Calculated properties

When skippenite (Bi2Se2Te) [R-3m] (+4.5% biaxial strain in the (11-20) plane) is calculated with rev-vdW-DF2, the electron effective mass m* is 0.13 m₀.
We ran HSE06 on YPd [Pm-3m] (remark: doubtful: it includes the strain energy of another functional's geometry) and found that its total-energy difference E − E_Cmcm is 37.57 meV/atom.
When Al3PtIrMo3 [P3, No. 143] (P3 ordering, 50% unlike pairs) is calculated with MACE-MPA-0 (machine-learned potential), the configurational energy (R3 ordering taken as zero) is -3.859 meV/atom.
We ran r2SCAN on LiPt [Pmmn, No. 59] and found that its V/N is 14.2 Å^3/atom. Experiment gives LiPt (P-6m2) a volume of 13.62 Å³/atom (diffraction).
When TaAg3Al2 [P63/mmc] is calculated with r2SCAN, the E_form is 0.11 eV atom⁻¹.
We ran r2SCAN+rVV10 on SnPdSe4 [C2/m, No. 12] (P-1 before relaxation) and found that its compression modulus is 44 GPa.
When Ir5W [Amm2, No. 38] is calculated with vdW-DF3-opt2, the electronic DOS in a window of about ±0.2 eV centered on the Fermi energy is 0.799 states/eV per atom.
We ran PBEsol on La2Pt2Pd4B [I4/mmm] and found that its V/N is 17.0 Å^3/atom.
We ran SCAN+rVV10 on WCuRbO4 [I-4, No. 82] (-1.5% isotropic strain within the (001) plane) and found that its theoretical min. direct gap is 2.190 eV.
When Ba3SnO5 [P-43m] (on the lattice of Ba3GeO5) is calculated with MS2, the electron effective mass m* is 0.46 m₀.
When Cu3Co3Fe2 [P-4m2, No. 115] (under uniaxial strain of +2% in the [110] direction) is calculated with PET-OMat-S (machine-learned potential), the V/N is 11.5 Å^3/atom.
We ran WC on Ge2TeS3 [C2, No. 5] (+1% axial strain along [010] at fixed cross-section) and found that its electron effective mass m* is 0.91 m₀.
We ran HSE06 on CrLaC2 [Amm2, No. 38] (P = 8 GPa) and found that its electronic DOS in a window of about ±0.2 eV centered on the Fermi energy is 0.170 states/eV per atom, its electron spin polarization in an energy window around EF is -7.73 % and its largest local spin magnetic moment μ_spin is 2.399 μ_B.
When GaIr2Mn2Ti2Si [C222, No. 21] (magnetic moments in a 120° spiral) is calculated with PBEsol, the lattice parameter a is 5.898 Å, the lattice parameter b is 5.904 Å, the unit-cell edge length c is 5.919 Å, the ρ_calc is 11.08 g/cm³ and the average nearest-neighbour interatomic distance is 2.548 Å.
We ran HSE06 on Sc4RuPd2Zn [R-3m] and found that its elastic stiffness constant C33 is 170.4 GPa, its elastic stiffness constant C44 is 54.25 GPa, its ν_VRH is 0.301, its isotropic aggregate VP is 5.226 km s⁻¹, its shear sound speed (polycrystalline) is 2.786 km s⁻¹ and its Debye characteristic temperature from elastic data is 355.4 K.
When wurtzite InAs [P63mc] (+3% uniaxial strain along [0001]) is calculated with r2SCAN, the total energy per atom referenced to zero strain is 7.741 meV/atom and the σ (uniaxial, tension positive) is 2.909 GPa.
When Sn3NiCo2La3 [P-62m, No. 189] is calculated with r2SCAN, the elastic stiffness constant C33 is 144.1 GPa, the elastic stiffness constant C44 is 50.85 GPa, the ν_VRH is 0.295, the isotropic aggregate VP is 4.225 km s⁻¹, the shear sound speed (polycrystalline) is 2.278 km s⁻¹ and the Debye characteristic temperature from elastic data is 271.4 K.
When CoPd5C2 [C2] is calculated with r2SCAN, the average Co-site bond length (2 nearest neighbors) is 1.803 Å.
When InRhZrMg [F-43m, No. 216] is calculated with rev-vdW-DF2+SOC, the electron effective mass m* is 0.72 m₀.
We ran HSE06 on BiCa8SbTe4Br2 [C222, No. 21] (remark: doubtful) and found that its electron effective mass m* is 0.34 m₀.
When BaPdPO6 [P312] is calculated with BLYP (remark: doubtful: the average over energy may be far from the value at the Fermi level itself, and can even change the other way), the electronic DOS in a window of about ±0.2 eV centered on the Fermi energy is 0.595 states/eV per atom.
When Mo2InCsO8 [P-3m1, No. 164] (under uniaxial strain of -1.2% in the [11-20] direction) is calculated with PBEsol (remark: doubtful), the electron effective mass m* is 2.48 m₀.
When K2TiBr4I2 [C2/m] is calculated with WC, the theoretical min. direct gap is 1.370 eV.
When wurtzite InP [P63mc] (+0.75% shear strain between [0001] and [1-100]) is calculated with PBEsol, the theoretical energy gap is 0.65 eV. As measured, InP (P63mc) has a band gap of 1.42 eV (nanostructure, 300 K, photoluminescence).
When Fe3Pt [P2/m] is calculated with PBEsol, the E_form is -0.02 eV atom⁻¹.
We ran PBEsol on Pd2CeCaAs2 [Pmma, No. 51] (under uniaxial strain of -2.4% in the [001] direction) and found that its theoretical energy gap is 0.00 eV.
We ran optPBE-vdW on CrLuO4 [I4_1/amd, No. 141] (ferromagnetic order) (remark: doubtful: it includes the strain energy of another functional's geometry) and found that its E_form is -2.82 eV atom⁻¹.
We ran PBEsol+DMFT on Re4Fe2PtNi3 [P4mm] (on the lattice of Mn4Fe2PtNi3) and found that its largest lasting magnetic moment of any d shell in the paramagnetic regime is 1.644 μ_B and its largest instantaneous d-shell moment m_inst is 2.165 μ_B.
We ran SCAN+rVV10 on Ga2Cu2Ca2Ba [R-3m, No. 166] (remark: doubtful: it includes the strain energy of another functional's geometry) and found that its E_form is -0.31 eV atom⁻¹.
We ran evGW0@r2SCAN on C34H44 [P-1] (at 4.5 GPa) and found that its theoretical min. direct gap is 2.887 eV.
We ran r2SCAN on Al2CuNi [P4/mmm, No. 123] and found that its lattice parameter a is 2.902 Å, its unit-cell edge length c is 5.821 Å, its ρ_calc is 5.966 g/cm³, its average nearest-neighbour interatomic distance is 2.498 Å, its min. Al–1NN distance is 2.479 Å and its distance from aluminum to the furthest atom in its first coordination sphere is 3.039 Å.
We ran r2SCAN on Mg2Cd3S4Se [Imm2, No. 44] and found that its ρ_calc is 4.951 g/cm³, its average nearest-neighbour interatomic distance is 2.664 Å, its lattice parameter a is 3.822 Å, its lattice parameter b is 5.424 Å, its unit-cell edge length c is 19.19 Å and its average Mg-site bond length (6 nearest neighbors) is 2.682 Å.